Simulation summary

* Ca1 Co1 Ga6 (P4/mmm, no. 123): DFT-r2SCAN ρ<sub>calc</sub> 6.115 g/cc, average nearest-neighbor distance ⟨d<sub>NN</sub>⟩ 2.531 Å, a-axis lattice constant 4.130 Å, average Co-site bond length (8 nearest neighbors) 2.447 Å
* Al6 C3 N2 (R-3m, no. 166), uniaxially strained by -0.5% along [1-100]: MACE-MPA-0 (machine-learned potential) cell volume per atom 11.5 Å^3/atom; vs observed: unstrained Al6 C3 N2 (R-3m): volume = 11.08 Å³/atom (diffraction)
* NaZnPbSb (F-43m): DFT-HSE06 (remark: doubtful: it includes the strain energy of another functional's geometry) heat of formation -0.02 eV/atom
* Ge1 Mn2 Ni3 (P6<sub>3</sub>/mmc, no. 194): PET-OMat-S (machine-learned potential) (remark: without LO-TO splitting) highest optical phonon frequency at Γ 392 cm-1
* Hf1 Te1 (P4/nmm, no. 129), under biaxial strain of +3.6% in the (001) plane: LDA (VWN) DOS within ~0.2 eV of E<sub>F</sub> 0.615 states/eV per atom, Fermi-surface average of v<sub>F</sub> 3.135 10⁵ m/s
* Cd4SSeTe2 (Fmm2): Stillinger-Weber (force field) relative energy vs. Pmm2 ordering -0.791 meV per atom
* AgAuIn3 (P2/m): DFT-PBEsol DOS within ~0.2 eV of E<sub>F</sub> 0.397 states/eV per atom
* Co6 Ta1 Ti1 (Pmm2, no. 25), under biaxial strain of -1% in the (001) plane: PET-OMat-S (machine-learned potential) cell volume per atom 11.8 Å^3/atom
* Bi1 Ga1 (P2/m, no. 10): WC DOS within ~0.2 eV of E<sub>F</sub> 0.483 states/eV per atom, Fermi-surface average of v<sub>F</sub> 10.12 10⁵ m/s
* Mn1 Ni4 Pd3 (Immm, no. 71): MACE-MPA-0 (machine-learned potential) cell volume per atom 13.1 Å^3/atom
* F6 Fe1 Ga1 In1 (C2, no. 5), ↑↑↓↓ spin order: DFT-HSE06 maximum local spin moment 3.493 μB, ΔE vs. the FM-start solution -0.143 meV per Fe atom
* Co1 Fe5 (P2/m, no. 10): rMS-RPBEl (remark: doubtful: it includes the strain energy of another functional's geometry) heat of formation -0.05 eV/atom
* Pt5 Zn3 (Cmmm, no. 65), uniaxially strained by -2% along [001]: DFT-r2SCAN DOS within ~0.2 eV of E<sub>F</sub> 0.527 states/eV per atom, ΔE vs. the undeformed cell 2.358 meV per atom, uniaxial stress σ (positive in tension) -2.537 GPa
* C3H5N9 (P-1), +3% biaxial strain in the (001) plane, other dimensions held: G0W0+BSE E<sub>B</sub> of the lowest-lying direct exciton 1.884 eV, photon energy of the first optically allowed exciton resonance 5.775 eV, refractive index at 589 nm including excitonic effects 1.615
* Al3 Cu3 Sc1 Zr2 (Amm2, no. 38): PET-MAD-S 1.6 (machine-learned potential) cell volume per atom 16.5 Å^3/atom
* C<sub>6</sub>H<sub>11</sub>NO<sub>5</sub> (P1, no. 1), at 2 GPa: vdW-DF3-opt1 cell volume per atom 7.3 Å^3/atom; vs observed: C6H11NO5 (P1) at ambient pressure: volume = 8.15 Å³/atom (150 K, diffraction)